xenotime YPO4 by revPBE => formation energy -2.85 eV/atom
eitelite Na2Mg(CO3)2 by r2SCAN0 => volume 10.2 Å³/atom [experimental value: volume = 10.52 Å³/atom (diffraction)]
Gd3Ga5O12 (space group Ia-3d, cubic), structure relaxed at the r²SCAN level by CAM-B3LYP => theoretical least direct gap 8.34 eV [experimental value: band gap = 5.66 eV (single crystal, spectroscopic ellipsometry and transmittance)]
beta-Mg2Si by r2SCANh => theoretical least direct gap 2.90 eV [experimental value: smallest direct gap = 2.17 eV (roughly, at 77 K, by reflectivity)]
β-pyrochlore CsOs2O6 by SCAN => volume 14.4 Å³/atom
Ba5Ta4O15 (space group P-3m1) by revTPSS => lattice constant a 5.797 Å, lattice constant c 11.828 Å [experimental value: a = 5.79, c = 11.75 Å (Ba5Ta4O15 type)]
Bi12SiO20 (space group I23) by HSE06 => lattice constant a 10.168 Å [experimental value: a = 10.1 Å (cubic, single crystal)]
La2O2(SO4) (space group C2/c) by rVV10 => lattice constant a 14.477 Å, lattice constant b 4.318 Å, lattice constant c 8.455 Å, cell angle β 107.11 degrees [experimental value: a = 14.349, b = 4.285, c = 8.386 Å (powder, neutron and X-ray diffraction, on the paper's own axes)]
Nb3Se5Cl7 (space group P2_1/m, monoclinic), r2SCAN+rVV10 optimized structure by r2SCANh => theoretical band gap 1.92 eV [experimental value: band gap = 1.49 eV (monoclinic, 300 K)]
tetragonal LaOCl (space group P4/nmm), on the r2SCAN structure by r2SCAN with independent particles and HSE06's gap, where absorption reaches 1 per μm => theoretical optical gap 6.46 eV
ZrS3 (space group P2_1/m, monoclinic) by B3LYP (remark: it relaxed far from the starting structure; the highest polar mode's) => TO phonon at Γ 535 cm⁻¹
PbCuAsS3 (space group Pmn21) by HSEsol => formation energy -0.39 eV/atom
filled skutterudite PrRu4P12 by PBE+D3 => elastic constant C33 316 GPa, elastic constant C44 107 GPa, elastic constant C66 107 GPa
rhombohedral B4C (space group R-3m, rhombohedral) by optB86b-vdW => theoretical least direct gap 1.57 eV [experimental value: band gap = 2.09 eV (boron carbide, exact stoichiometry not stated; later revised value)]
CrCl3 (space group C2/m) by HSEsol => magnetic moment 0.75 μB/atom [experimental value: CrCl3 (R-3): saturation moment per atom = 0.72 μB (in a saturating field, magnetometry)]
B2 ScCu by PBE => formation energy -0.29 eV/atom
CuAs2O4 (space group P4_2/mbc, tetragonal) by vdW-DF-cx => elastic constant C33 143 GPa, elastic constant C44 6.2 GPa, elastic constant C66 24.1 GPa
D022 VNi3 (space group I4/mmm) by AM05 => spin moment of V 0.00 μB, spin moment of Ni 0.00 μB
Nb2C (space group Pnma) by rVV10 => lattice constant a 11.044 Å, lattice constant b 3.117 Å, lattice constant c 5.015 Å
BaDy2CuO5 (space group Pnma, orthorhombic) by HSE06+D3 (remark: 4f levels left out) => theoretical least direct gap 3.79 eV
orthorhombic Sb2Se3 by revPBE+D3 => volume 25.4 Å³/atom [experimental value: volume = 26.92 Å³/atom (diffraction)]
CsVO3 (space group Pbcm, orthorhombic) by r2SCAN => formation energy -2.57 eV/atom
gamma-InSe (space group R3m, rhombohedral) by r2SCAN+D3 => formation energy -0.67 eV/atom [experimental value: formation enthalpy = -118 kJ/mol, or -0.6115 eV/atom (rhombohedral, 298 K)]
cubic RuSe2 by PBE => volume 18.0 Å³/atom [experimental value: volume = 17.42 Å³/atom (diffraction)]